Simulation summary

Experiment gives SrP2O6 (P21/c) a volume of 13.76 Å³/atom (diffraction). With PET-MAD-S 1.6 (machine-learned potential), we obtain for SrP2O6 in P-31m a mean atomic volume of 11 Å^3/atom.
With LDA, we obtain for Al2NiMg in Cmcm, orthorhombic a mean atomic volume of 15 Å^3/atom.